r2SCAN meta-GGA predicts that intermetallic Sc$_2$Al$_3$(100) (space group Fdd2) has a work function Φ of 3.78 eV.
r²SCAN with independent particles and HSE06's gap, at long wavelengths predicts that zinc antimonate (space group P4$_2$/mnm) has a static birefringence Δn (IPA) of 0.080 and a zero-frequency IPA refractive index n(0) of 1.97.
r²SCAN+rVV10 predicts that Br6 Gd1 K1 Na2 (space group R3) has a wavenumber of the lowest optical phonon at the Γ point of 44 1/cm.
r²SCAN+rVV10 with independent particles and HSE06's gap gives thallium magnesium tin telluride (Tl$_2$MgSnTe$_4$) (space group I$\bar{4}$2m) a polarization anisotropy of the absorption onset of 0.31 eV, an independent-particle electronic dielectric constant of 10.65, a theoretical maximum solar cell efficiency for a film 500 nm thick of 14.8 % and an absorption coefficient at 589 nm of 12.73 per μm.
r2SCAN meta-GGA predicts that intermetallic Cd$_{11}$In(411) (space group I4$_1$/amd) (remark: perhaps lowered by a distortion) has a surface energy γ of 0.50 J m-2.
Boltzmann equation in r²SCAN predicts that NaBO2 (space group R-3c) (temperature: 300) has a mean phonon thermal conductivity at 300 K calculated with the r2SCAN functional of 1.24 W/mK, a lowest directional κ$_L$ at 300 K (r2SCAN, phonon BTE) of 1.12 W/mK, a highest-to-lowest directional ratio of lattice thermal conductivity κ$_l$ at 300 K obtained by solving the BTE with r2SCAN force constants of 1.16, a mean relative spectral width of the phonon modes at 300 K from Boltzmann transport theory at the r²SCAN level of 5.87 % and a fractional contribution of intermode tunnelling to κ$_{ph}$ at T = 300 K from the phonon Boltzmann equation in r2SCAN of 36.84 %.
r2SCAN meta-GGA predicts that tungsten phosphide (W$_3$P) (space group I$\bar{4}$2m) has a shear modulus μ of 116 GPa and a Young's modulus E of 309 GPa.
r2SCAN meta-GGA predicts that NaSr2Au4 (space group R-3m) has a ΔE$_f$ of -0.66 eV per atom.
Measurements on ZnGa2O4 (Fd-3m) find a thermal conductivity of 22.9 W/(m K) (single crystal, 295 K, 2-omega method). Boltzmann equation in the hybrid HSE06 predicts that spinel zinc gallate has a κ$_C$/(κ$_P$ + κ$_C$) at 300 K (phonon BTE, HSE06) of 3.16 %, a ratio of maximum to minimum directional lattice thermal conductivity at 300 K from the Boltzmann transport equation with HSE06 of 1.00, a lowest directional lattice thermal conductivity at 300 K from the Boltzmann transport equation with HSE06 of 23.29 W/mK, an average phonon linewidth-to-frequency ratio at 300 K from the Boltzmann transport equation with HSE06 of 1.59 %, an average lattice thermal conductivity at 300 K from the Boltzmann transport equation (HSE06) of 23.29 W/mK and an average lattice thermal conductivity at 300 K for a grain size of 20 nm (HSE06) of 5.06 W/mK.
HSE06+D3 gives gallium zirconium fluoride (Ga$_2$ZrF$_6$) (space group P$\bar{3}$m1) a theoretical band gap of 2.88 eV.
r²SCANh predicts that Cs2TeO4 (space group Pnma) has a net magnetization of 0.00 μB per atom.
r2SCAN meta-GGA gives Sb1 Se1 Y2 (space group Pmmn) an intermediate principal plasma energy normalized to the largest of 0.94, a solar absorptivity of a planar surface of 57 %, a luminous transmittance in daylight (10 nm film) of 56 %, a −Re(ε)/Im(ε) at a wavelength of 633 nm of 0.00, an optical reflectivity at a wavelength of 633 nm of 23 % and a 633 nm reflectivity contrast between light polarizations of 2 points.
r2SCAN meta-GGA predicts that U3Ru4P4 (space group Immm) has an average volume per atom of 16.0 Å^3/atom.
r2SCAN meta-GGA predicts that As1 Bi3 O12 W2 (space group P1) has a B$_0$ of 55 GPa.
r²SCAN+rVV10 predicts that the (110) surface of Sc2SbS (space group Pnma) has a work function Φ of 3.03 eV.
r2SCAN meta-GGA predicts that a (111) slab of europium gadolinium telluride (EuGd$_2$Te$_4$) (space group P2/m) has a valence band maximum below the vacuum level of 4.11 eV.
DFT (PBEsol) predicts that intermetallic TaPt (space group Pmma) has a ρ$_{ph}$(300 K) along the highest-conductivity axis, with SOC of 13.65 μΩ-cm, a resistivity anisotropy ρ$_{max}$/ρ$_{min}$ with SOC of 2.27, a ρ$_{ph}$(77 K) from Ziman's formula (SOC included) of 3.68 μΩ-cm, a phonon-limited temperature coefficient of resistivity α (300 K, SOC included) of 0.355 % per K, a Drude scattering time τ at 300 K (with SOC) of 8.9 fs and an unscreened plasma energy ħω_p (PBEsol, spin-orbit interaction included) of 5.03 eV.
r2SCAN meta-GGA gives a (310) slab of thallium lead zirconium selenide (Tl$_2$PbZrSe$_4$) (space group C2/c) a surface energy γ of 0.26 J m-2.
HSE06 hybrid DFT predicts that Ca2Cu2HfS5 (space group C2/m) has a theoretical band gap of 0.97 eV.
G0W0@r²SCAN (with r²SCAN's spin-orbit coupling added) predicts that aluminum antimonide has a theoretical smallest direct gap from G0W0 with spin-orbit coupling of 2.23 eV and a theoretical energy of the minimum direct gap above E$_g$ in G₀W₀ with SO coupling of 0.41 eV.
r2SCAN meta-GGA gives As2 Be1 Ge1 (space group I$\bar{4}$2d) an ε$_{elec}$ from r2SCAN of 11.08.
r²SCAN+rVV10 predicts that antiperovskite Ba3SnO (space group Pm-3m) (remark: only rough, in a semimetal) has an intermediate principal plasma energy normalized to the largest of 1.
HSE06 hybrid DFT gives Ge2 Hf1 O6 (space group P4$_2$/mnm) an ε$_∞$ of 4.02, a wavenumber of the lowest optical phonon at the Γ point of 75 1/cm and a highest optical phonon frequency for q → 0 including the nonanalytic term of 863 1/cm.
r²SCAN+rVV10 gives Li2SrBi2 (space group P4/nmm) a ΔE$_f$ of -0.77 eV per atom.